Crystal; Functional; Cell parameter a [Å]; Length of lattice vector c [Å]; Volumetric mass density [g/cm3]; Average nearest-neighbor distance [Å]; Average distance from Co to its 6 nearest neighbors [Å]; experiment
CaCu5-type Co5Y; DFT (PBEsol); 4.828; 3.893; 8.104; 2.460; 2.398; a = 4.935, c = 3.964 Å, density 7.6 g/cm³ (X-ray density)